Calculated properties

With mTASK, we obtain for C2H6Zn (P21/c) (at 4 GPa) a mean electron effective mass of 0.85 m_e. With r2SCAN, we obtain for rock-salt MgTe (+1% uniaxial strain parallel to [001]) an onset of strong absorption (10 per μm) of 2.978 eV, a reflectance at 589 nm of 26.18 %, a refractive index at 589 nm of 3.095, an extinction coefficient at 589 nm of 0.000, a refractive index at 193 nm of 1.687 and an extinction coefficient at 193 nm of 2.771. Calculations on intermetallic MgIn3 (Pm-3m) with PBEsol yield a volume of 23.8 Å³/atom. With PBEsol, we obtain for intermetallic AgCu3 (P4/nmm) a reflectance at 589 nm of 70.87 %, a refractive index at 589 nm of 1.175, an extinction coefficient at 589 nm of 3.377 and an extinction coefficient at 193 nm of 1.562. Calculations on C12H8AuN5O3 (C2) with HISS yield a calculated band gap of 2.81 eV. With PBEsol, we obtain for USb2 (P4/nmm) (+1.5% uniaxial strain along [110]) a volume of 25.9 Å³/atom. Measurements on unstrained USb2 (P4/nmm) find a volume of 26.59 Å³/atom (diffraction). With PBEsol, we obtain for the copper indium oxide Cu2InO4 (I41/a) (remark: doubtful) a volume of 10.3 Å³/atom. With r2SCAN+D3(BJ), we obtain for the bismuth telluride Bi2Te3 (C2) a mean electron effective mass of 0.12 m_e. In experiments on Bi2Te3 (tetradymite, R-3m), the electron mass is 0.58 m_e (density-of-states). Calculations on In5SbAs4 (I4/mmm) with PBEsol yield a formation energy of -0.03 eV/atom. With r2SCAN, we obtain for Hf4Co2Cu (R-3m) a volume of 17.2 Å³/atom. Calculations on antiperovskite Ca3SnO (Pm-3m) (-1.5% uniaxial strain along [111]) with MACE-MPA-0 (machine-learned potential) yield a volume of 22.9 Å³/atom. Experimentally, unstrained Ca3SnO (Pm-3m) has a volume of 22.59 Å³/atom (diffraction). Calculations on intermetallic SrMg2Zn2 (I4/mmm) with PBEsol yield a volume of 23.5 Å³/atom. With HSE06, we obtain for the calcium lanthanum iridium arsenide CaLaIr4As4 (P4/mmm) (+1.5% (001) biaxial strain) a calculated band gap of 0.00 eV. Calculations on ordered TlAlSe1.5S0.5 (Pm) with mBEEF (remark: doubtful: it includes the strain energy of another functional's geometry) yield a formation energy of -0.84 eV/atom. With HSE06, we obtain for PbTe (Pm-3m) a density of states within about 0.2 eV of the Fermi level of 0.440 states/eV per atom and a mean Fermi velocity of 6.581 10⁵ m/s. With PBEsol, we obtain for the hafnium cobalt germanide HfCo6Ge6 (P6/mmm) (-1.6% (10-10) biaxial strain) a density of states within about 0.4 eV of the Fermi level of 0.672 states/eV per atom, an energy relative to the unstrained cell of 9.149 meV/atom and a mean in-plane stress, positive in tension of -7.414 GPa. With r2SCAN+rVV10, we obtain for NbMoSe5 (P21/m) a volume of 21.9 Å³/atom. Calculations on the hafnium titanium vanadium selenide HfTiVSe6 (P3m1) with LDA yield a net magnetic moment of 0.12 μB/atom. Calculations on HfSiO4 (Cmmm) with LDA (VWN) yield a calculated band gap of 1.76 eV. When HfSiO4 (amorphous) is measured, the band gap is 6.0 eV. With PBEsol, we obtain for Al4Ga2N3As3 (P3m1) a volume of 16.2 Å³/atom. Calculations on SrAg2Te2 (I4/mmm) with GW (G₀W₀@r2SCAN) yield a calculated smallest direct gap of 1.322 eV. With MACE-MPA-0 (machine-learned potential), we obtain for intermetallic CoPt5 (P4/mmm) a volume of 15.0 Å³/atom. With HSE03, we obtain for the tungsten molybdenum sulfide W2MoS6 (P-6m2) a calculated smallest direct gap of 1.776 eV. With PBEsol, we obtain for Co3Ni3GeSi5 (Pmm2) (-1.5% biaxial strain in the (001) plane) a lattice constant a of 2.821 Å, a lattice constant b of 3.297 Å, a lattice constant c of 14.34 Å, a density of 7.047 g/cm³, a mean distance to the nearest neighbour of 2.329 Å and a shortest distance from Ge to its first shell of neighbours of 2.327 Å.